Measurements on KCa(CO3)F (P-6m2) find a volume of 14.32 Å³/atom (293 K, diffraction).
Task: estimate the DFT (r2SCAN) result for KCa(CO3)F [P-6m2].
Answer: volume 14.2 Å³ per atom

Task: estimate the DFT (r2SCAN) result for FeSi-type RuSi.
Answer: volume 13.0 Å³ per atom